Zr3NbAl2C2 (space group #156); r2SCAN meta-GGA; a-axis lattice constant: 3.258 angstrom; cell length c: 14.43 angstrom; D_calc: 5.566 g/cm3; nearest-neighbor distance averaged over all atoms: 2.439 angstrom; shortest interatomic distance d_min: 2.221 angstrom
Ta4AlC3 (space group P63/mmc), Ge substituting for C (site 1 of 2), 16.7% Ge; r2SCAN meta-GGA; a-axis lattice constant: 3.127 angstrom; cell length c: 25.65 angstrom; avg. dopant–NN distance (6 neighbors): 2.809 angstrom; per-atom volume change ΔV/V0: 6.242 %
Rb2LiAsO4 (space group #4); HSE06 hybrid DFT; a-axis lattice constant: 5.824 angstrom; lattice parameter b: 7.899 angstrom; cell length c: 6.612 angstrom
fergusonite LaNbO4 (space group #15); HSE06 hybrid DFT; a-axis lattice constant: 7.399 angstrom; lattice parameter b: 11.57 angstrom; cell length c: 5.238 angstrom; vs experimental value: a = 7.358, b = 11.538, c = 5.213 Å (single crystal, single-crystal X-ray diffraction, on the paper's own axes)
MnNi3Ga, (110) slab, ~8 Å thick, indexed on the ordered crystal's axes; DFT (PBEsol); a-axis lattice constant: 4.252 angstrom; lattice parameter b: 6.784 angstrom; nearest-neighbor distance averaged over all atoms: 2.393 angstrom; vertical distance between the top and bottom atoms: 6.946 angstrom
B11 TiAg (space group #129); r2SCAN meta-GGA; a-axis lattice constant: 2.899 angstrom; cell length c: 8.157 angstrom; vs experimental value: a = 4.11 Å (tP4)
Sc4ZrO (space group P-1); r2SCAN meta-GGA; a-axis lattice constant: 5.685 angstrom; lattice parameter b: 6.064 angstrom; cell length c: 7.699 angstrom
Ta2VSi2 (space group P4/mbm), Hf substituting for V, 1 in 6; r2SCAN meta-GGA; a-axis lattice constant: 6.537 angstrom; cell length c: 3.527 angstrom; avg. dopant–NN distance (4 neighbors): 2.628 angstrom; per-atom volume change ΔV/V0: 1.625 %
InRhF6 (space group #148), Co_Rh defect, 1 out of 4; r2SCAN meta-GGA; a-axis lattice constant: 5.050 angstrom; cell length c: 14.15 angstrom; avg. dopant–NN distance (6 neighbors): 1.937 angstrom; per-atom volume change ΔV/V0: -0.079 %
Nb2Se, W_Nb defect (13-fold site) in a sheet, 1 out of 16; r2SCAN meta-GGA; a-axis lattice constant: 3.383 angstrom; vertical distance between the top and bottom atoms: 7.232 angstrom; avg. dopant–NN distance (13 neighbors): 2.978 angstrom; per-atom area change ΔA/A0: -0.536 %
TaWMo3N5 (space group #156), Nb_W defect, 1 out of 4; DFT (PBEsol); a-axis lattice constant: 2.872 angstrom; cell length c: 14.17 angstrom; avg. dopant–NN distance (6 neighbors): 2.183 angstrom; per-atom volume change ΔV/V0: 0.240 %
A15 Mo3Ge, Ga_Mo defect, 1 out of 24; DFT (PBEsol); a-axis lattice constant: 4.908 angstrom; avg. dopant–NN distance (14 neighbors): 2.859 angstrom; per-atom volume change ΔV/V0: 0.236 %
Ti4CuAl3 (space group #123); r2SCAN meta-GGA; a-axis lattice constant: 2.808 angstrom; cell length c: 15.78 angstrom
rhombohedral LaGaO3, Ge_Ga defect, 1 out of 6; r2SCAN meta-GGA; a-axis lattice constant: 5.549 angstrom; cell length c: 13.52 angstrom; avg. dopant–NN distance (6 neighbors): 2.003 angstrom; per-atom volume change ΔV/V0: 1.671 %
Sn2Si3 (space group #8), As_Sn defect (site 1 of 4), 1 out of 12; r2SCAN meta-GGA; a-axis lattice constant: 13.79 angstrom; lattice parameter b: 4.137 angstrom; cell length c: 10.18 angstrom; avg. dopant–NN distance (4 neighbors): 2.491 angstrom; per-atom volume change ΔV/V0: -1.560 %
Cu3Au-type PtNi3, Rh_Ni defect, 1 out of 24; r2SCAN meta-GGA; a-axis lattice constant: 3.635 angstrom; avg. dopant–NN distance (12 neighbors): 2.594 angstrom; per-atom volume change ΔV/V0: 0.991 %
Hf3Zr3CN3 (space group #1), Ta_Zr defect (next to 2 C and 4 N), 1 out of 9; r2SCAN meta-GGA (remark: doubtful: the cell's symmetry or starting geometry may have kept it from a lower structure); a-axis lattice constant: 3.229 angstrom; lattice parameter b: 5.596 angstrom; cell length c: 8.161 angstrom
CdZnSeTe (space group #24), Bi_Se defect (site 2 of 2), 1 out of 8; r2SCAN meta-GGA; a-axis lattice constant: 6.083 angstrom; lattice parameter b: 6.067 angstrom; cell length c: 25.18 angstrom; avg. dopant–NN distance (4 neighbors): 2.762 angstrom; per-atom volume change ΔV/V0: 1.597 %
TiMoMn4 (space group F-43m), Cu substituting for Mn, 1 in 16; r2SCAN meta-GGA; a-axis lattice constant: 6.656 angstrom; avg. dopant–NN distance (6 neighbors): 2.405 angstrom; per-atom volume change ΔV/V0: 0.362 %
ScAu2Al (space group Fm-3m), Pb substituting for Al, 1 in 8; r2SCAN meta-GGA; a-axis lattice constant: 6.592 angstrom; avg. dopant–NN distance (8 neighbors): 3.032 angstrom; per-atom volume change ΔV/V0: 2.024 %
BaMgCu (space group #129); r2SCAN meta-GGA; a-axis lattice constant: 4.359 angstrom; cell length c: 9.592 angstrom; D_calc: 4.104 g/cm3; nearest-neighbor distance averaged over all atoms: 2.951 angstrom; shortest interatomic distance d_min: 2.731 angstrom
AgCu (space group #166), Ir_Cu defect, 1 out of 16; r2SCAN meta-GGA; a-axis lattice constant: 2.770 angstrom; cell length c: 13.22 angstrom; avg. dopant–NN distance (12 neighbors): 2.745 angstrom; per-atom volume change ΔV/V0: 0.299 %
CaNi3Al2 (space group #191); r2SCAN meta-GGA; a-axis lattice constant: 5.242 angstrom; cell length c: 3.753 angstrom
Zn2SnSe4 (space group #111); r2SCAN meta-GGA; a-axis lattice constant: 5.668 angstrom; cell length c: 5.569 angstrom